How well do first-principles methods describe SrFCl (P4/nmm)?

C12. Measurements give 29.6 GPa (ultrasonic and Brillouin scattering). Calculations give 24.66 GPa with SevenNet-l3i5 (machine-learned potential), 22.8 GPa with revPBE+D3(BJ) and 35.9 GPa with LDA.

Bulk modulus. In the lab it is 53.7 GPa and 61 GPa. Calculations give 64.4 GPa with LDA, 47.69 GPa with SevenNet-l3i5 (machine-learned potential) and 47.16 GPa with revPBE+D3(BJ).

C11. In the lab it is 93.8 GPa (ultrasonic and Brillouin scattering). Calculations give 83.98 GPa with SevenNet-l3i5 (machine-learned potential), 106.3 GPa with LDA and 80.4 GPa with revPBE+D3(BJ).